Calculated properties

Task: estimate the PBEsol result for a (110) thin film of hafnium oxide (HfO2) (roughly 11 Å in thickness, outermost O sites occupied by S).
Answer: average nearest-neighbor distance ⟨dNN⟩ 2.118 Å, thickness excluding van der Waals radii 10.99 Å and substituent–host nearest-neighbor distance in the film 2.444 Å

Task: estimate the r2SCAN result for Te substituting for S (site 2 of 3) in BeZn5S3Se3 (Cm) (1 in 9).
Answer: cell parameter a 16.90 Å, cell length b 3.871 Å, lattice parameter c 7.762 Å, average nearest-neighbor distance at the 4-coordinate dopant site 2.551 Å and change in average atomic volume 2.209 %

In experiments on Br5 Rb1 Sn2 (I4/mcm), the optical gap is 3.2 eV (powder, optical spectroscopy).
Q: What does DD-RSH-CAM give for Br5 Rb1 Sn2 (Fmmm, no. 69)?
A: The computed width of the largest electronic gap close to EF is 3.847 eV and the computed E_gap (HOMO-LUMO) is 3.847 eV.

Task: estimate the r2SCAN result for Fe4 Ni5 Pd4 (100) (I4/m, no. 87) (9.4 Å slab) (remark: doubtful: it includes the strain energy of another functional's geometry).
Answer: γ_surf 1.99 J/m2

Task: estimate the PBEsol result for ordered Mg0.5Cd0.25Zn0.25Te (11-20) (R3m, no. 160) (11.2 Å slab).
Answer: computed Eg 1.88 eV

Task: estimate the HSE06 result for the point defect Cd_In in ordered In0.25Ga0.5Al0.25P (Pmm2, no. 25) (1 out of 4).
Answer: computed width of the largest electronic gap close to EF 1.963 eV and computed E_gap (HOMO-LUMO) 0.000 eV

Task: estimate the r2SCAN result for the point defect Ga_Sb[0] (next to 1 Ga and 3 In) in As3 Ga2 In4 Sb3 (P1, no. 1) (36-site supercell).
Answer: average outward relaxation of the first-neighbor shell around the defect -0.174 Å and max. displacement of host atoms 0.244 Å

Task: estimate the r2SCAN+D3(BJ) result for Na substituting for Ta (site 2 of 2) in 4Hb-TaSe2 (P63/mmc) (25% Na).
Answer: N(E) within ~0.4 eV of EF 0.562 states/eV per atom